Computed values

zinc-blende aluminium phosphide, nickel atom occupying an aluminum lattice site, 1 of 27 replaced
functional: r²SCAN
a-axis lattice constant: 5.470 Å
mean dopant-site bond length (CN = 4): 2.290 Å
ΔV_atom/V_atom: -0.523 %

YWN3 (space group Pm, #6), sulfur atom occupying a nitrogen lattice site (site 2 of 3), 1 of 21 replaced
functional: r²SCAN
a-axis lattice constant: 3.958 Å
lattice parameter b: 3.669 Å
c-axis length: 5.876 Å
⟨dNN⟩ at the dopant site: 2.299 Å
ΔV_atom/V_atom: -1.599 %

WMo2Cr (space group F-43m, #216), copper atom occupying a chromium lattice site, 1 of 8 replaced
functional: r²SCAN
a-axis lattice constant: 6.179 Å
mean dopant-site bond length (CN = 8): 2.718 Å
ΔV_atom/V_atom: -0.132 %

zinc molybdate (space group C2/c, #15)
functional: r²SCAN+rVV10
a-axis lattice constant: 6.372 Å
lattice parameter b: 12.32 Å
c-axis length: 4.742 Å
mass density: 5.339 g/cm^3
mean NN distance: 1.830 Å
β angle of the conventional unit cell: 131.1 degrees
expt.: ZnMoO4 (P-1): density 4.34 g/cm³

silver indium diselenide (space group R-3m, #166), nickel atom occupying a silver lattice site, 1 of 7 replaced
functional: r²SCAN
a-axis lattice constant: 3.967 Å
c-axis length: 19.55 Å
mean dopant-site bond length (CN = 6): 2.675 Å
ΔV_atom/V_atom: -1.574 %

RuCo2CuAl4 (space group C2/m)
functional: r²SCAN
a-axis lattice constant: 5.579 Å
lattice parameter b: 5.577 Å
c-axis length: 6.857 Å

Fe6Co3PtNi2 (space group P4/mmm), Zn substituting for Fe (site 2 of 3), 8.33% Zn
functional: PBEsol
a-axis lattice constant: 2.663 Å
c-axis length: 19.35 Å
mean dopant-site bond length (CN = 12): 2.597 Å
ΔV_atom/V_atom: 0.470 %

Nb3Mo3AgAl (space group R3), Re substituting for Mo, 16.7% Re
functional: r²SCAN
a-axis lattice constant: 7.204 Å
c-axis length: 8.775 Å
mean dopant-site bond length (CN = 14): 2.940 Å
ΔV_atom/V_atom: -0.716 %

Y2Ni3InGe4 (space group P-4m2, #115)
functional: r²SCAN
remark: doubtful: the k-mesh, or the interpolation on it, may be too coarse
a-axis lattice constant: 4.076 Å
c-axis length: 10.31 Å

SnGe11 (space group R3, #146)
functional: r²SCAN
a-axis lattice constant: 7.016 Å
c-axis length: 20.07 Å

PtBr2I2 (space group C2/m), Cr substituting for Pt, 1 in 5
functional: r²SCAN+D3(BJ)
a-axis lattice constant: 8.297 Å
lattice parameter b: 9.106 Å
c-axis length: 3.961 Å
mean dopant-site bond length (CN = 6): 2.646 Å
ΔV_atom/V_atom: -0.448 %

chalcopyrite magnesium silicon arsenide (space group I-42d, #122)
functional: r²SCAN
a-axis lattice constant: 5.919 Å
c-axis length: 10.68 Å
expt.: a = 5.908, c = 10.6 Å